Calculated properties

At the DFT (PBEsol) level, VWSi2C4 (P3m1, No. 156) shows an average volume per atom of 11.0 Å^3/atom.
At the SevenNet-0 (machine-learned potential) level, Lu2RhCuGe4 (Amm2, No. 38) shows an average volume per atom of 18.2 Å^3/atom.
According to PET-OMat-S+D3(BJ) (machine-learned potential), Cd4Be3S6Se (R3m) has an average volume per atom of 20.4 Å^3/atom.
According to DFT (PBEsol), KBe4As2P (C2/m, No. 12) (remark: doubtful: it relaxed to a cell whose proportions differ from the given one's by over 8%) has an average volume per atom of 16.3 Å^3/atom.
At the DFT (r2SCAN) level, PdAu2In2 (P-3m1, No. 164) shows an average volume per atom of 20.6 Å^3/atom.
At the rev-vdW-DF2 level, mercury(I) fluoride (I4/mmm, No. 139) shows an average volume per atom of 18.9 Å^3/atom. Measurements on HgF (I4/mmm) find a volume of 18.25 Å³/atom (diffraction).
At the DFT (r2SCAN) level, MoRu6Co3 (P3m1) (+2% biaxial strain in the (10-10) plane) shows an average volume per atom of 13.4 Å^3/atom.
According to DFT (PBEsol), Y3MoO6 (R-3) (remark: doubtful: a missing or small moment may come from starting with too little spin, or none) has an average volume per atom of 12.9 Å^3/atom.
According to PET-OMat-S (machine-learned potential), rock-salt LaSb (Fm-3m) has an average volume per atom of 35.1 Å^3/atom. In experiments on LaSb (Fm-3m), the volume is 34.17 Å³/atom (diffraction).
According to DFT (r2SCAN), Ge6Se5Te (C2/m) (at 2 GPa) has an average volume per atom of 22.4 Å^3/atom.
At the DFT (PBEsol) level, BaVAs2O8 (C2/m, No. 12) shows an average volume per atom of 14.3 Å^3/atom. Experiment gives BaVAs2O8 (P21/c) a volume of 13.99 Å³/atom (diffraction).
At the rigid-ion Morse (force field) level, germanium oxide (C2/m, No. 12) (uniaxial strain ∥ [001]: +0.5%) shows an average volume per atom of 24.0 Å^3/atom. Experimentally, unstrained GeO2 (P42/mnm) has a volume of 9.26 Å³/atom (diffraction).
At the DFT (PBEsol) level, Rb2Te5 (C2/m, No. 12) shows an average volume per atom of 37.8 Å^3/atom.
According to hybrid DFT (HSE06), GaBPAs (R3m, No. 160) ((0001)-plane biaxial strain: +1.2%) has an average volume per atom of 17.2 Å^3/atom.
At the EAM (force field) level, Pt3Cu2 (R-3m, No. 166) shows an average volume per atom of 13.7 Å^3/atom.
At the DFT (r2SCAN) level, Hg2ZnSb2 (P3m1, No. 156) ((0001)-plane biaxial strain: +0.5%) shows an average volume per atom of 26.3 Å^3/atom.